Calculated properties

PBEsol run on TlGaPAs in Pmm2 finished: formation energy = -0.1 eV/atom
MACE-MPA-0+D3(BJ) (machine-learned potential) run on CdHgSeTe in P3m1 finished: elastic constant C44 = 9.97 GPa, Poisson's ratio (Hill average) = 0.368, longitudinal speed of sound in a polycrystal = 2.906 km/s, transverse speed of sound in a polycrystal = 1.329 km/s, elastic Debye temperature = 140.0 K
PET-MAD-S 1.6 (machine-learned potential) run on Al2BN3 in P6_3mc, P = 8 GPa finished: volume = 9 Å³/atom
SCAN run on bismuth sulfide (Bi2S3), 2D sheet, -2% in-plane biaxial strain finished: mean electron effective mass = 0.36 m_e
PBEsol run on AuCuSn2 in P-3m1, (0001) plane strained biaxially by +1.6% finished: density of states within about 0.2 eV of the Fermi level = 0.349 states/eV per atom, mean Fermi velocity = 10.83 10⁵ m/s
PBE run on NbTeF2 in P4/mmm finished: elastic Debye temperature = 318.1 K
GW (G0W0@PBE) run on cubic strontium titanate in Pm-3m finished: calculated band gap = 3.2 eV; vs lab value: band gap = 3.2 eV (powder, photoelectrochemical photocurrent spectrum)
HSE06@PBE run on BaSrHf2O6 in P4/mmm, +2% [001] uniaxial strain finished: calculated band gap = 5.4 eV
rev-vdW-DF2 run on molybdenum monoarsenide (MoAs) in P6_3/mmc (remark: doubtful: it includes the strain energy of another functional's geometry) finished: formation energy = -0.2 eV/atom
LDA run on nickel (Ni) finished: elastic constant C12 = 207.5 GPa, elastic constant C44 = 157.5 GPa, largest spin moment on one atom = 0.630 μB; vs lab value: C12 = 147 GPa (fcc, single crystal), C44 = 124.2 GPa (single crystal, 298 K), ordered moment = 0.6 μB (fcc, for Ni, 0 K, neutron diffraction)
PET-MAD-S 1.6 (machine-learned potential) run on Y2TlP3 in P-6m2 finished: volume = 24 Å³/atom
PBE run on Ba2LaNbO6 in C2/m, +3% strain along [001], no Poisson relaxation finished: energy relative to the unstrained cell = 8.911 meV/atom, uniaxial stress, positive in tension = 5.745 GPa
r²SCAN+D4 run on GaLuO3 in R-3 finished: formation energy = -2.9 eV/atom
PET-OMat-S (machine-learned potential) run on KTiPCl in R3m, -3% [0001] uniaxial strain finished: volume = 23 Å³/atom
PBE+U run on Cd4NiO5 in R-3m finished: lattice constant a = 3.292 Å, lattice constant c = 40.76 Å
PBE run on Ta3Nb3Si4 in Amm2 finished: longest distance from Ta to its first shell of neighbours = 2.691 Å
MACE-MPA-0 (machine-learned potential) run on MnP-type PdSi in Pnma finished: volume = 15 Å³/atom; vs lab value: volume = 14.51 Å³/atom (diffraction)
HSE06@PBE run on Zr4SSe7 in Pm finished: calculated band gap = 1.2 eV
MACE-MPA-0 (machine-learned potential) run on titanium monosilicide (TiSi) in Fm-3m finished: shear modulus (Hill average) = 39.09 GPa, Young's modulus (Hill average) = 105.2 GPa, elastic constant C11 = 281.7 GPa, elastic constant C12 = 29.50 GPa, elastic constant C44 = 12.84 GPa, Poisson's ratio (Hill average) = 0.346; vs lab value: TiSi (Pnma): Young's modulus = 214.84 GPa
RPBE run on δ-TaN in Fm-3m finished: density of states within about 0.2 eV of the Fermi level = 0.431 states/eV per atom
LDA run on Sb2GaAs3 in I-4m2 finished: volume = 27 Å³/atom
PBEsol run on In4PbI6 in Pbam finished: mean electron effective mass = 0.46 m_e
LDA run on hafnium germanate (HfGeO4) in Cmmm, (001) plane strained biaxially by +1.5% (remark: without LO-TO splitting) finished: highest zone-center phonon frequency = 792 cm-1
PET-OMat-S+D3(BJ) (machine-learned potential) run on LuVS4 in I4_1/amd, -3% strain along [110], no Poisson relaxation finished: energy relative to the unstrained cell = 5.282 meV/atom, uniaxial stress, positive in tension = -2.586 GPa